DFT results

r2SCAN+rVV10 run on TiRuTe (F-43m) finished: calculated E_g^dir = 1.677 eV
evGW@r2SCAN run on SeOF2 (Pca21), external pressure of 4 GPa finished: calculated E_g^dir = 6.916 eV
HSE06 hybrid DFT run on MgGa2SiP4 (I-42m) finished: calculated E_g^dir = 2.217 eV
HSE06 hybrid DFT run on Ga3AlP3Sb (Amm2), on the lattice of Ga3AlP3As finished: calculated E_g^dir = 1.053 eV
GLLB-SC run on orthorhombic tridymite (SiO2) (C2221), -1% (100) biaxial strain finished: calculated E_g^dir = 10.13 eV [experiment: unstrained SiO2 (P42/mnm): optical gap = 8.75 eV (single crystal, 290 K, optical absorption threshold)]
B3PW91 run on CaV2O5 (Pmmn) finished: calculated E_g^dir = 3.321 eV, largest atomic spin magnetic moment = 0.985 Bohr magnetons
MS-B86bl run on LuTaN2O (Pmc21) finished: calculated E_g^dir = 2.208 eV
EV93 run on Sc2GaN3 (I4/mmm) finished: calculated E_g^dir = 0.708 eV
HSE06+D3(BJ) run on ordered In0.75Ga0.25Se0.5S0.5 (R3m), external pressure of 3 GPa finished: calculated E_g^dir = 1.610 eV
DFT-LDA run on BaSn2S3 (I4/mmm) finished: calculated E_g^dir = 0.193 eV
PBEsol0 run on HfSn2S4Se2 (Cm), -2.4% (001) biaxial strain finished: calculated E_g^dir = 2.223 eV
AM05+U run on ordered Mg0.6Zn0.4S0.6Se0.4 (R3m), uniaxial strain ∥ [1-100]: -0.75% finished: calculated E_g^dir = 2.236 eV
SCAN run on hexagonal CrSi2 finished: calculated E_g^dir = 0.835 eV [experiment: smallest direct gap = 0.67 eV (optical absorption)]
rev-vdW-DF2 run on ordered LiIn0.5Ga0.5Se2 (I-4), uniaxial strain ∥ [001]: +1% finished: calculated E_g^dir = 1.733 eV
r2SCAN+D3(BJ) run on ordered SnS0.5Te1.5 (Cm) finished: calculated E_g^dir = 0.605 eV
r2SCAN meta-GGA run on RbLi2As (R3m) finished: calculated E_g^dir = 0.507 eV
HSE06 hybrid DFT run on Cs2OsO2F4 (C2/m), uniaxial strain ∥ [001]: -2.4% finished: calculated E_g^dir = 3.176 eV
HSE06 hybrid DFT run on BaO2 (Immm) finished: calculated E_g^dir = 4.010 eV
DFT (PBEsol) run on GaAl2AsP2 (Cm) finished: calculated E_g^dir = 1.558 eV
HISS run on Sn2PbGeSe2Te2 (Pm), +1.6% (001) biaxial strain finished: calculated E_g^dir = 0.868 eV
HSE06 hybrid DFT run on CsRbPtH2 (R3m) finished: calculated E_g^dir = 3.358 eV
HSE06 hybrid DFT run on Cd7S2Se3Te2 (R3m) finished: calculated E_g^dir = 0.799 eV, harmonic mean of the directional hole effective masses = 0.314 mₑ
GW (G0W0@r2SCAN) run on Ga2AlBAs4 (P-42m) finished: calculated E_g^dir = 1.664 eV
DFT-LDA run on CoPS (Pmn21), +2% uniaxial deformation along [100], cell otherwise fixed finished: calculated E_g^dir = 1.012 eV
HSE06 hybrid DFT run on SrLa2S2F4 (I4/mmm), +0.5% (001) biaxial strain finished: calculated E_g^dir = 2.750 eV, strain energy E_s = 0.427 meV atom⁻¹, average in-plane normal stress (+ tensile, − compressive) = 0.755 GPa
HSE06 hybrid DFT run on zinc-blende Si0.5Ge0.5 (F-43m), +2% (110) biaxial strain finished: calculated E_g^dir = 1.997 eV
B1WC run on CuGa3Sb2Te2 (P-4m2) finished: calculated E_g^dir = 0.704 eV
DFT (PBEsol) run on AgCuAl2O4 (P-6m2), -0.5% biaxial strain in the (0001) plane finished: calculated E_g^dir = 1.981 eV
HSE06 hybrid DFT run on GaAl2N3 (Cc) finished: calculated E_g^dir = 4.661 eV [experiment: GaAl2N3 (alloy, P63mc): band gap = 4.87 eV (film, optical transmittance and reflectance)]
HSE06 hybrid DFT run on beta-TaNO (P21/c), +1.6% biaxial strain in the (010) plane, other dimensions held finished: calculated E_g^dir = 3.366 eV [experiment: unstrained TaNO (P21/c): smallest direct gap = 2.67 eV (powder, optical)]
r2SCAN+SOC run on ordered Ga0.2Al0.8P0.8Sb0.2 (R3m) finished: calculated E_g^dir = 0.346 eV
r2SCAN meta-GGA run on BaO (P63/m) finished: calculated E_g^dir = 1.757 eV [experiment: BaO (NaCl type, Fm-3m): smallest direct gap = 3.98 eV (single crystal, 2 K, direct gap at X point)]